Simulation summary

crystal	symmetry	system	functional	net moment [μB per atom]	experiment
CrLiRb$_2$I$_6$	P-3m1	biaxial ε$_∥$ = -1.5%, (0001) plane	AM05	0.30	-
NiFe$_3$	P2/m	-	BEEF-vdW	2.12	-
Al$_2$Co$_3$Se$_6$	R3	-	DFT (PBEsol)	0.43	-
beta-MnB	-	-	r2SCAN meta-GGA	1.01	saturation moment per atom 0.93 μB (VSM)
Co$_4$Ir$_2$MoTa	Cmmm	+1.5% [001] uniaxial strain, lateral dimensions fixed	DFT (PBEsol)	0.11	-
MnTe2	R-3m	-2.4% biaxial strain in the (0001) plane	rev-vdW-DF2	0.88	-
Ir$_7$Fe	Fm-3m	-	r2SCAN meta-GGA	0.00	-
CoMnGe	I4mm	-	DFT (PBEsol)	0.96	CoMnGe (orthorhombic TiNiSi-type, Pnma): saturation moment per atom 1.287 μB (literature measurement)